{"compound": "SrIn5", "space_group": "F-43m", "method": "PET-OMAD-S (machine-learned potential)", "formation energy [eV/atom]": -0.2}
{"compound": "Hf3Nb5Ru4", "space_group": "I4/mmm", "system": "+2% axial strain in the [001] direction", "method": "r²SCAN", "mean transverse strain [%]": -0.666}
{"compound": "BaCuLaS4", "space_group": "I4mm", "method": "r²SCAN", "volume [Å³/atom]": 23}
{"compound": "CHf2N2Nb2", "space_group": "Imm2", "method": "LDA", "volume [Å³/atom]": 12}
{"compound": "AgBr", "space_group": "F-43m", "experiment": "AgBr (Fm-3m): volume 24.07 Å³/atom (diffraction)", "method": "PET-OMat-S (machine-learned potential)", "volume [Å³/atom]": 31}
{"compound": "Rh4As4Se3S", "space_group": "R3", "method": "DD-r²SCANH", "calculated band gap [eV]": 1.4}
{"compound": "InTa3", "space_group": "Pm-3n", "method": "PET-OMat-S (machine-learned potential)", "formation energy [eV/atom]": 0.1}
{"compound": "As2NaO7Y", "space_group": "C2", "method": "r²SCAN", "remark": "without LO-TO splitting", "highest zone-center phonon [cm-1]": 913}
{"compound": "3R-NbS2", "space_group": "R3m", "system": "-0.5% biaxial strain in the (0001) plane", "method": "r²SCAN+D3(BJ)", "lowest optical phonon at the zone centre (negative if imaginary) [cm⁻¹]": 222.0}
{"compound": "Zn2SnS4", "space_group": "I-4", "method": "HSE06", "elastic constant C13 [GPa]": 28.06, "elastic constant C33 [GPa]": 60.24, "elastic constant C44 [GPa]": 32.09, "Poisson's ratio (Hill average)": 0.247, "longitudinal speed of sound in a polycrystal [km/s]": 4.319, "transverse speed of sound in a polycrystal [km/s]": 2.503}
{"compound": "LiGaTe2", "space_group": "P3m1", "method": "rVV10", "volume [Å³/atom]": 27}
{"compound": "HgLiRbTe", "space_group": "F-43m", "method": "SevenNet-0+D3(BJ) (machine-learned potential)", "lowest optical phonon at the zone centre (negative if imaginary) [cm⁻¹]": -53.15}
{"compound": "CuGa2LaZn", "space_group": "I-4m2", "method": "PBEsol", "bulk modulus [GPa]": 90}
{"compound": "LaAu2ZnGa", "space_group": "I-4m2", "method": "r²SCAN+D3(BJ)", "density of states within about 0.2 eV of the Fermi level [states/eV per atom]": 0.603}
{"compound": "lead dioxide", "space_group": "C2/m", "system": "at p = 12 GPa", "experiment": "PbO2 (β, P42/mnm) at ambient pressure: optical gap 1.7 eV", "method": "PBEsol", "calculated band gap [eV]": 0.0}
{"compound": "Cu4InMn", "space_group": "F-43m", "system": "+2% axial strain in the [110] direction", "method": "PET-OMat-S (machine-learned potential)", "remark": "without LO-TO splitting", "highest zone-center phonon [cm-1]": 315}
{"compound": "C6Si3Ta2Zr", "space_group": "P3m1", "method": "HSE06", "density of states within about 0.4 eV of the Fermi level [states/eV per atom]": 0.261}
{"compound": "Al2CaMg2", "space_group": "I4/mmm", "method": "r²SCAN", "remark": "without LO-TO splitting", "highest zone-center phonon [cm-1]": 363}
{"compound": "AlCu", "space_group": "Pnma", "method": "r²SCAN", "remark": "doubtful", "density of states within about 0.2 eV of the Fermi level [states/eV per atom]": 0.267}
{"compound": "Br2ClHK4", "space_group": "P2/m", "method": "r²SCAN+D4", "volume [Å³/atom]": 32}
{"compound": "As2BaPd", "space_group": "Cmcm", "method": "r²SCAN", "formation energy [eV/atom]": -0.9}
{"compound": "AuCoNSr2", "space_group": "P4/mmm", "method": "r²SCAN", "formation energy [eV/atom]": -0.6}
{"compound": "KSnClI2", "space_group": "P21/m", "method": "rVV10", "bulk modulus [GPa]": 16}
{"compound": "Al3PtTa2", "space_group": "P3m1", "method": "EAM (force field)", "remark": "doubtful: it relaxed to a cell whose proportions differ from the given one's by over 8%", "volume [Å³/atom]": 16}